First-principles data

Formula	Symmetry	Theory	Result	expt.
rhombohedral ZnNiO2	R-3m, #166	r²SCAN+U	largest atomic moment 1.69 μB; magnetisation 0.00 T; lead of parallel spins over the best other order -6 meV per magnetic atom	-
orthorhombic Be7AlAsTe7	Pmm2, #25	r²SCAN+rVV10	volume 22.5 Å³ per atom	-
NaCl-type ScS	-	r²SCAN+rVV10	energy of formation -2.15 eV per atom	formation enthalpy = -413 kJ/mol (powder, 298 K, mass-loss Knudsen effusion)
tetragonal U5Ge3	I4/mcm, #140	DFT-PBEsol	density 14.68 g/cm³; energy above competing phases 208 meV/atom; states at Fermi level 2.49 per eV per atom	-
monoclinic LiAl3SiB2O10	Pc, #7	DFT (r2SCAN)	bulk modulus 229 GPa	-
tetragonal Co4PtB3	I4/mcm, #140	DFT (r2SCAN)	density 10.29 g/cm³; cohesive energy 5.43 eV/atom; states at Fermi level 0.599 per eV per atom	-
hexagonal Ti5Sn4	P6_3/mcm, #193	DFT (r2SCAN)	volume 19.0 Å³ per atom	-
monoclinic Ti8W3N12	C2/m, #12	DFT (r2SCAN)	bulk modulus 285 GPa	-